First-principles data

At the PBE level, MgCuSSe (space group Pmm2) shows a calculated density of 3.736 g cm⁻³, an average nearest-neighbor distance of 2.364 Å, a cell length a of 3.863 Å, a unit cell dimension b of 3.927 Å, a unit cell dimension c of 5.827 Å and an avg. NN distance at the Cu site (4 neighbors) of 2.361 Å.

At the PBEsol level, InGaAl2P4 (space group R3m) shows a calculated density of 3.492 g cm⁻³, an average nearest-neighbor distance of 2.379 Å, a cell length a of 3.932 Å, a unit cell dimension c of 38.61 Å and an avg. NN distance at the P site (4 neighbors) of 2.411 Å.

According to PBE, delafossite AgAlO2 (space group R-3m) has a calculated density of 6.091 g cm⁻³, an average nearest-neighbor distance of 1.985 Å, a cell length a of 2.917 Å, a unit cell dimension c of 18.52 Å and an avg. NN distance at the Ag site (2 neighbors) of 2.126 Å. In experiments on it, a = 2.89, c = 18.27 Å (3-layer polytype, powder).

At the rev-vdW-DF2 level, MgCuO2 (space group Cm) shows a calculated density of 4.494 g cm⁻³, an average nearest-neighbor distance of 1.965 Å, a cell length a of 5.867 Å, a unit cell dimension b of 3.004 Å, a unit cell dimension c of 5.034 Å and an angle between the a and c axes of the conventional cell of 93.35 deg.

According to PBE, ZnAl2O4 spinel (space group Fd-3m) (-1.5% (001) biaxial strain) has a calculated density of 4.518 g cm⁻³, an average nearest-neighbor distance of 1.923 Å, a minimum distance from O to its nearest neighbors of 1.916 Å, a longest O–neighbour distance in the first coordination sphere of 1.965 Å and a strain component in the direction normal to (001) of 1.610 %. When unstrained ZnAl2O4 (Fd-3m) is measured, the density is 4.5 g/cm³.

According to r2SCAN, TiC3O8 (space group C2) has a calculated density of 3.301 g cm⁻³, an average nearest-neighbor distance of 1.414 Å, a cell length a of 5.780 Å, a unit cell dimension b of 5.806 Å, a unit cell dimension c of 6.355 Å and an angle between the a and c axes of the conventional cell of 91.43 deg.

At the PBEsol level, Hf3TiO8 (space group Amm2) shows a calculated density of 9.336 g cm⁻³, an average nearest-neighbor distance of 1.998 Å, a cell length a of 3.512 Å, a unit cell dimension b of 7.019 Å, a unit cell dimension c of 10.27 Å and an avg. NN distance at the Ti site (4 neighbors) of 1.958 Å.

According to PBEsol, LuRu2Si2 (space group I4/mmm) has a calculated density of 9.046 g cm⁻³, an average nearest-neighbor distance of 2.504 Å, a cell length a of 4.114 Å, a unit cell dimension c of 9.398 Å and an avg. NN distance at the Lu site (18 neighbors) of 3.176 Å. Experimentally, it has a = 4.131, c = 9.411 Å (diffraction).

According to PBEsol, HfSi5C5Sn (space group P3m1) has a calculated density of 5.320 g cm⁻³, an average nearest-neighbor distance of 1.969 Å, a cell length a of 3.156 Å, a unit cell dimension c of 18.01 Å and an avg. NN distance at the Hf site (4 neighbors) of 2.769 Å.

According to PBEsol, ordered Ge0.25Sn0.75O2 (space group Pmmm) has a calculated density of 6.672 g cm⁻³, an average nearest-neighbor distance of 1.997 Å, a cell length a of 3.142 Å, a unit cell dimension b of 6.608 Å, a unit cell dimension c of 6.673 Å and an avg. NN distance at the Sn site (6 neighbors) of 2.054 Å.

According to PBE+D3(BJ), WNbS2Te2 (space group P-6m2) has a calculated density of 7.975 g cm⁻³, an average nearest-neighbor distance of 2.611 Å, a cell length a of 3.280 Å, a unit cell dimension c of 13.32 Å and an avg. NN distance at the Nb site (6 neighbors) of 2.786 Å.

According to PBE, BaZnF4 (space group Cmc21) has a calculated density of 4.930 g cm⁻³, an average nearest-neighbor distance of 2.143 Å, a cell length a of 4.228 Å, a unit cell dimension b of 14.93 Å, a unit cell dimension c of 5.949 Å and an avg. NN distance at the Zn site (6 neighbors) of 2.076 Å. When BaZnF4 (Cmc21) is measured, a = 4.191, b = 14.513, c = 5.836 Å (10 K, diffraction, on the paper's own axes).

According to PBE, MgCoO2 (space group R-3m) has a calculated density of 5.032 g cm⁻³, an average nearest-neighbor distance of 2.106 Å, a cell length a of 2.977 Å, a unit cell dimension c of 14.86 Å and an avg. NN distance at the Co site (6 neighbors) of 2.146 Å.

According to r2SCAN, ordered SnS0.5Se0.5 (space group R-3m) has a calculated density of 5.591 g cm⁻³, an average nearest-neighbor distance of 2.939 Å, a cell length a of 4.184 Å, a unit cell dimension c of 20.47 Å and an avg. NN distance at the Sn site (6 neighbors) of 2.958 Å.

At the PBE level, SrCdDySbO6 (space group F-43m) shows a calculated density of 6.643 g cm⁻³, an average nearest-neighbor distance of 2.201 Å, a cell length a of 8.341 Å and an avg. NN distance at the Cd site (12 neighbors) of 2.950 Å.

According to PBE, TaNb3Sb4 (space group Fdd2) has a calculated density of 9.161 g cm⁻³, an average nearest-neighbor distance of 2.805 Å, a cell length a of 7.441 Å, a unit cell dimension b of 7.514 Å and a unit cell dimension c of 24.55 Å.

At the PBEsol level, BaPbZr2S6 (space group P4/mmm) shows a calculated density of 4.895 g cm⁻³, an average nearest-neighbor distance of 2.678 Å, a cell length a of 4.962 Å, a unit cell dimension c of 9.912 Å and an avg. NN distance at the Zr site (6 neighbors) of 2.480 Å.

According to r2SCAN, MoTi2Al6 (space group C222) has a calculated density of 4.057 g cm⁻³, an average nearest-neighbor distance of 2.651 Å, a cell length a of 4.952 Å, a unit cell dimension b of 8.483 Å, a unit cell dimension c of 6.891 Å and an avg. NN distance at the Mo site (10 neighbors) of 2.754 Å.

According to PBEsol, AlCu (space group P4/mmm) has a calculated density of 5.535 g cm⁻³, an average nearest-neighbor distance of 2.552 Å, a cell length a of 2.810 Å, a unit cell dimension c of 10.32 Å and an avg. NN distance at the Al site (12 neighbors) of 2.787 Å. In the lab, AlCu (body-centered orthorhombic) shows a density of 5.13 g/cm³.

At the PBEsol level, GeZn3O4 (space group P4/mmm) shows a calculated density of 6.504 g cm⁻³, an average nearest-neighbor distance of 2.103 Å, a cell length a of 3.113 Å, a unit cell dimension c of 8.766 Å and an avg. NN distance at the Ge site (6 neighbors) of 2.240 Å.

According to LDA, Ta2O5 (space group I4/mmm) has a calculated density of 5.656 g cm⁻³, an average nearest-neighbor distance of 1.897 Å, a cell length a of 5.215 Å, a unit cell dimension c of 9.540 Å and a smallest separation between any tantalum atom and another atom of 1.876 Å. Experimentally, Ta2O5 (α (tetragonal)) has a density of 8.37 g/cm³ (296 K).

At the PBE level, Pt3Cu3SnSb (space group Pmm2) shows a calculated density of 13.18 g cm⁻³, an average nearest-neighbor distance of 2.703 Å, a cell length a of 4.476 Å, a unit cell dimension b of 5.935 Å, a unit cell dimension c of 4.820 Å and an avg. NN distance at the Cu site (12 neighbors) of 2.815 Å.

At the PBE+D3(BJ) level, InSbTe3 (space group Cm) (1 GPa) shows a calculated density of 6.894 g cm⁻³, an average nearest-neighbor distance of 2.966 Å and an avg. NN distance at the In site (5 neighbors) of 3.019 Å.

At the PBE level, W2GeSiO8 (space group Cmm2) shows a calculated density of 8.130 g cm⁻³, an average nearest-neighbor distance of 1.869 Å, a cell length a of 6.270 Å, a unit cell dimension b of 6.289 Å, a unit cell dimension c of 6.178 Å and an avg. NN distance at the W site (6 neighbors) of 2.028 Å.

According to PBE, MnFeCo (space group I4mm) has a calculated density of 8.744 g cm⁻³, an average nearest-neighbor distance of 2.444 Å, a cell length a of 2.466 Å, a unit cell dimension c of 10.60 Å and an avg. NN distance at the Co site (12 neighbors) of 2.464 Å.

At the PBE level, GeSi2 (space group P3m1) shows a calculated density of 3.328 g cm⁻³, an average nearest-neighbor distance of 2.393 Å, a cell length a of 3.928 Å, a unit cell dimension c of 9.620 Å and an avg. NN distance at the Ge site (4 neighbors) of 2.415 Å.

According to PBEsol, InBi (space group Fm-3m) has a calculated density of 9.002 g cm⁻³, an average nearest-neighbor distance of 3.102 Å, a cell length a of 6.205 Å and an avg. NN distance at the Bi site (6 neighbors) of 3.102 Å.

At the r2SCAN level, alpha-Ti3C2Al shows a calculated density of 4.244 g cm⁻³, an average nearest-neighbor distance of 2.232 Å, a cell length a of 3.072 Å, a unit cell dimension c of 18.63 Å and an avg. NN distance at the Al site (6 neighbors) of 2.892 Å. In the lab, it shows a density of 4.2 g/cm³ (312 MAX phase) and a = 3.079, c = 18.589 Å (polycrystal, Rietveld refinement).

At the PBE level, CaYGaO4 (space group I4mm) shows a calculated density of 5.069 g cm⁻³, an average nearest-neighbor distance of 2.038 Å, a cell length a of 3.793 Å, a unit cell dimension c of 11.96 Å and an avg. NN distance at the Ga site (6 neighbors) of 1.964 Å.

According to PBEsol, La2Ge (space group P63/mmc) has a calculated density of 7.176 g cm⁻³, an average nearest-neighbor distance of 3.151 Å, a cell length a of 5.293 Å, a unit cell dimension c of 6.683 Å and a mean radius of the first coordination shell around the lanthanum site of 3.391 Å.

At the PBE level, Sn7C (space group P-43m) (-1.5% (001) biaxial strain) shows a calculated density of 5.736 g cm⁻³, an average nearest-neighbor distance of 2.521 Å, a minimum distance from C to its nearest neighbors of 2.318 Å, a longest C–neighbour distance in the first coordination sphere of 2.318 Å and a strain component in the direction normal to (001) of 2.056 %.

At the PBE level, ordered Hf0.5Ti0.5O2 (space group P21/c) shows a calculated density of 6.887 g cm⁻³, an average nearest-neighbor distance of 1.986 Å, a cell length a of 5.651 Å, a unit cell dimension b of 4.768 Å, a unit cell dimension c of 5.667 Å and an angle between the a and c axes of the conventional cell of 113.5 deg. Experimentally, Hf0.5Ti0.5O2 (Pbcn) has a density of 7.21 g/cm³.